Calculations on O6 Rb1 Ru2 Sc1 (space group P4/mmm) with DFT (PBE) yield a volumetric mass density of 5.958 g/cc, a mean nearest-neighbor separation of 2.092 Å, a lattice parameter a of 3.989 Å, a c of 7.507 Å and a mean distance d_avg of the 12 nearest atoms from the Sc site of 2.599 Å.
With PBE+D3(BJ), we obtain for Re2Se3Te (space group P3m1) a volumetric mass density of 9.983 g/cc, a mean nearest-neighbor separation of 2.548 Å, a lattice parameter a of 3.318 Å, a c of 12.85 Å and a mean distance d_avg of the 6 nearest atoms from the Re site of 2.571 Å.
With DFT (PBE), we obtain for Ta2GeSn (space group P3m1) a volumetric mass density of 10.41 g/cc, a mean nearest-neighbor separation of 2.758 Å, a lattice parameter a of 3.191 Å, a c of 10.01 Å and an average distance from the Ta site to its first coordination shell of 2.761 Å.
Calculations on fcc Cu with DFT (PBEsol) yield a volumetric mass density of 9.355 g/cc, a mean nearest-neighbor separation of 2.517 Å, a lattice parameter a of 3.560 Å and a mean distance d_avg of the 12 nearest atoms from the Cu site of 2.517 Å. In the lab, Cu (Fm-3m) shows a density of 8.96 g/cm³ (fc cubic, 293 K) and a = 3.62 Å (fcc).
Calculations on rock-salt AlAs (space group Fm-3m) with DFT (PBEsol) yield a volumetric mass density of 4.667 g/cc, a mean nearest-neighbor separation of 2.627 Å, a lattice parameter a of 5.254 Å and a minimum pair distance r_min around Al sites of 2.627 Å. Experiment gives AlAs (F-43m) a density of 3.73 g/cm³ (300 K).
Calculations on Mo1 O12 Te3 (space group P4/mmm) with r2SCAN meta-GGA yield a volumetric mass density of 5.224 g/cc, a lattice parameter a of 5.322 Å, a c of 7.526 Å and a mean distance d_avg of the 5 nearest atoms from the Te site of 1.882 Å.
With DFT-LDA, we obtain for Sm1 Te1 (space group P63/mmc) (NiAs-type starting geometry) a volumetric mass density of 7.270 g/cc, a mean nearest-neighbor separation of 3.169 Å, a lattice parameter a of 4.393 Å, a c of 7.598 Å and a minimum pair distance r_min around Sm sites of 3.169 Å. In the lab, Sm1 Te1 (NaCl type, Fm-3m) shows a density of 6.4391 g/cm³ (powder, 300 K, X-ray diffraction).
Calculations on Nb2 O12 Pb2 Sr1 Zr2 (space group R-3m) with DFT (PBEsol) yield a volumetric mass density of 6.662 g/cc, a mean nearest-neighbor separation of 2.123 Å, a lattice parameter a of 5.767 Å, a c of 27.58 Å and a mean distance d_avg of the 12 nearest atoms from the Pb site of 2.867 Å.
With DFT (PBEsol), we obtain for Ge1 N2 Zr1 (space group P4/mmm) a volumetric mass density of 6.739 g/cc, a mean nearest-neighbor separation of 2.267 Å, a lattice parameter a of 3.206 Å, a c of 4.600 Å and a mean distance d_avg of the 6 nearest atoms from the Ge site of 2.278 Å.
Calculations on Ba2ZrTiO6 (space group Fm-3m) (-3.6% uniaxial strain along [001]) with DFT (PBEsol) yield a volumetric mass density of 6.359 g/cc, a mean nearest-neighbor separation of 2.143 Å, a min. Ti–1NN distance of 1.899 Å, a maximum first-shell Ti–neighbour separation r_max of 2.004 Å and a mean transverse normal strain of 0.917 %.
With PBE+D3(BJ), we obtain for ScAl2N3 (space group P-3m1) a volumetric mass density of 3.552 g/cc, a mean nearest-neighbor separation of 1.988 Å, a lattice parameter a of 3.479 Å, a c of 12.58 Å and a mean distance d_avg of the 3 nearest atoms from the Sc site of 2.008 Å.
Calculations on Ni1 Ti2 (space group Fd-3m) (+1.2% [001] uniaxial strain) with DFT (PBEsol) yield a volumetric mass density of 5.917 g/cc, a mean nearest-neighbor separation of 2.504 Å, a min. Ti–1NN distance of 2.444 Å, a maximum first-shell Ti–neighbour separation r_max of 2.988 Å and a mean transverse normal strain of -0.472 %.
Calculations on F2 H2 In1 Sc1 (space group R3m) with rev-vdW-DF2 yield a volumetric mass density of 3.526 g/cc, a mean nearest-neighbor separation of 2.040 Å, a lattice parameter a of 3.458 Å, a c of 27.25 Å and a mean distance d_avg of the 3 nearest atoms from the In site of 2.179 Å.
With DFT-LDA, we obtain for O6 Sc2 Ti1 Zn1 (space group R3) a volumetric mass density of 4.664 g/cc, a mean nearest-neighbor separation of 1.946 Å, a lattice parameter a of 5.165 Å, a c of 13.83 Å and a mean distance d_avg of the 6 nearest atoms from the Zn site of 2.141 Å.
With PBE+D3(BJ), we obtain for Pt1 Se4 Sn1 (space group P2/m) a volumetric mass density of 7.751 g/cc, a mean nearest-neighbor separation of 2.567 Å, a lattice parameter a of 5.358 Å, a unit cell dimension b of 3.822 Å, a c of 6.589 Å and a conventional unit-cell parameter β of 90.95 degrees.
With DFT (PBE), we obtain for wurtzite CuI (space group P63mc) a volumetric mass density of 5.627 g/cc, a mean nearest-neighbor separation of 2.631 Å, a lattice parameter a of 4.289 Å, a c of 7.057 Å and a mean distance d_avg of the 4 nearest atoms from the I site of 2.633 Å. When it is measured, a = 4.31 Å (hP4). When CuI (marshite, F-43m) is measured, the density is 5.63 g/cm³.
Calculations on In2 Li4 Pb1 Sn1 (space group R-3m) with DFT (PBE) yield a volumetric mass density of 5.903 g/cc, a mean nearest-neighbor separation of 2.956 Å, a lattice parameter a of 4.877 Å, a c of 23.90 Å and a mean distance d_avg of the 14 nearest atoms from the In site of 3.185 Å.
With DFT (PBE), we obtain for cubic BaZrO3 (space group Pm-3m) (biaxially strained by -0.75% in the (001) plane) a volumetric mass density of 6.107 g/cc, a mean nearest-neighbor separation of 2.281 Å, a min. Zr–1NN distance of 2.102 Å, a maximum first-shell Zr–neighbour separation r_max of 2.127 Å and a strain component in the direction normal to (001) of 0.422 %. Measurements on unstrained BaZrO3 (perovskite type, Pm-3m) find a density of 6.232 g/cm³ (X-ray cell volume).
With DFT (PBEsol), we obtain for Fe1 Sb2 (space group Pnnm) a volumetric mass density of 8.588 g/cc, a mean nearest-neighbor separation of 2.525 Å, a lattice parameter a of 5.775 Å, a unit cell dimension b of 6.428 Å, a c of 3.118 Å and a mean distance d_avg of the 6 nearest atoms from the Fe site of 2.541 Å. When it is measured, the density is 8.27 g/cm³ (seinajokite, marcasite type) and a = 5.82, b = 6.52, c = 3.19 Å (marcasite, single crystal, on the paper's own axes).
With PBE+D3(BJ), we obtain for Al1 Br2 Cl2 Li1 (space group Cm) a volumetric mass density of 3.231 g/cc, a mean nearest-neighbor separation of 2.410 Å, a unit cell dimension b of 3.599 Å, a c of 6.316 Å, a conventional unit-cell parameter β of 101.1 degrees and a mean distance d_avg of the 5 nearest atoms from the Li site of 2.572 Å.
With DFT (PBE), we obtain for In8 N7 Sb1 (space group Cm) (remark: doubtful: the k-mesh, or the interpolation on it, may be too coarse) a volumetric mass density of 6.579 g/cc, a mean nearest-neighbor separation of 2.226 Å, a lattice parameter a of 25.25 Å, a unit cell dimension b of 3.636 Å, a c of 6.470 Å and a conventional unit-cell parameter β of 104.6 degrees.
With r2SCAN meta-GGA, we obtain for Al1 Li1 Se2 (space group Pna21) a volumetric mass density of 3.431 g/cc, a mean nearest-neighbor separation of 2.425 Å, a lattice parameter a of 6.847 Å, a unit cell dimension b of 8.282 Å, a c of 6.550 Å and a mean distance d_avg of the 4 nearest atoms from the Al site of 2.393 Å. In experiments on it, a = 6.808 Å (powder X-ray diffraction, on the paper's own axes).
Calculations on C4 Pb1 Si4 Sn1 (space group P3m1) with DFT (PBE) yield a volumetric mass density of 5.342 g/cc, a mean nearest-neighbor separation of 2.014 Å, a lattice parameter a of 3.211 Å, a c of 16.93 Å and a mean distance d_avg of the 4 nearest atoms from the Pb site of 3.113 Å.
With r2SCAN meta-GGA, we obtain for Al4 As3 Sb1 (space group P-43m) a volumetric mass density of 3.858 g/cc, a mean nearest-neighbor separation of 2.499 Å, a lattice parameter a of 5.805 Å and a mean distance d_avg of the 4 nearest atoms from the Al site of 2.515 Å.
With r2SCAN meta-GGA, we obtain for cubic VN a volumetric mass density of 6.232 g/cc, a mean nearest-neighbor separation of 2.053 Å, a lattice parameter a of 4.106 Å and a mean distance d_avg of the 6 nearest atoms from the V site of 2.053 Å. Measurements on it find a density of 6.11 g/cm³ (cubic) and a = 4.139 Å (face centred cubic).
Calculations on As2 Bi2 Ga1 In3 (space group P-4m2) with DFT (PBE) yield a volumetric mass density of 6.158 g/cc, a mean nearest-neighbor separation of 2.740 Å, a lattice parameter a of 4.538 Å, a c of 12.86 Å and a mean distance d_avg of the 4 nearest atoms from the Bi site of 2.849 Å.
With r2SCAN meta-GGA, we obtain for NaLiSe2 (space group P-6m2) a volumetric mass density of 3.455 g/cc, a mean nearest-neighbor separation of 2.663 Å, a lattice parameter a of 4.442 Å and a c of 21.14 Å.
Calculations on Ba2 O6 Se1 Sr1 (space group R-3) with DFT (PBEsol) yield a volumetric mass density of 6.142 g/cc, a mean nearest-neighbor separation of 2.097 Å, a lattice parameter a of 5.901 Å, a c of 14.45 Å and a mean distance d_avg of the 6 nearest atoms from the Se site of 1.819 Å.
With DFT (PBE), we obtain for Al3 As1 B3 P5 (space group Pmm2) a volumetric mass density of 2.894 g/cc, a mean nearest-neighbor separation of 2.136 Å, a lattice parameter a of 3.537 Å, a unit cell dimension b of 10.55 Å, a c of 5.274 Å and a mean distance d_avg of the 4 nearest atoms from the B site of 2.079 Å.
Calculations on fluorite-type Al2Cu (space group Fm-3m) with DFT (PBE) yield a volumetric mass density of 4.047 g/cc, a mean nearest-neighbor separation of 2.502 Å, a lattice parameter a of 5.778 Å and a minimum pair distance r_min around Cu sites of 2.502 Å. Experiment gives Al2Cu (θ, tetragonal, I4/mcm) a density of 4.34 g/cm³.
With DFT (PBE), we obtain for F8 Hg2 K1 Sc1 (space group Cm) a volumetric mass density of 4.006 g/cc, a mean nearest-neighbor separation of 2.128 Å, a lattice parameter a of 19.25 Å, a unit cell dimension b of 4.086 Å, a c of 6.923 Å and a conventional unit-cell parameter β of 104.1 degrees.
With DFT (PBE), we obtain for ahrensite (Fe2SiO4) (biaxially strained by -3% in the (001) plane) a volumetric mass density of 4.969 g/cc, a mean nearest-neighbor separation of 1.771 Å, a min. Si–1NN distance of 1.650 Å, a maximum first-shell Si–neighbour separation r_max of 1.650 Å and a strain component in the direction normal to (001) of 3.000 %. In the lab, unstrained Fe2SiO4 (γ, Fd-3m) shows a density of 4.848 g/cm³ (298 K).